DFT results

compound; symmetry; lab value; functional; result
Mg₂ScCr₃O₈; No. 5; -; DFT-r2SCAN; "density ρ 4.19 g/cm³; formation energy ΔE_cp relative to the most competing phases 19 meV atom⁻¹; cohesive energy E_c 5.76 eV/atom"
RbKCoO₃; No. 40; -; r²SCAN+U; mean atomic volume 18.9 A^3/atom
KLiSiF6; P312; -; DFT-HSE06; computed smallest valence-to-conduction band separation at the same k-point 9.80 eV
Pb₂CrWO₆; No. 107; -; r²SCAN+U; magnetic energy difference ΔE = E_other − E_FM (lowest-energy other order) -62 meV per magnetic atom
NaAlTe₂; No. 122; -; HSEsol; "computed smallest valence-to-conduction band separation at the same k-point 3.11 eV; density ρ 3.84 g/cm³; formation energy ΔE_cp relative to the most competing phases 10 meV atom⁻¹"
CoF₃; No. 140; CoF3 (R-3c): volume 12.09 Å³/atom (diffraction); r²SCAN+U; mean atomic volume 13.8 A^3/atom
ScZrBi; I4/mmm; -; DFT-r2SCAN; "maximum magnetic moment on an individual atom 0.40 μ_B; magnetic polarization J 0.00 T; magnitude of the spin polarisation of the Fermi-level density of states 0.0 %; magnetic energy difference ΔE = E_other − E_FM (lowest-energy other order) -3.4 meV per magnetic atom"
Lu₃CN; No. 12; -; DFT-HSE06; magnetic moment per atom 0.00 μ_B/atom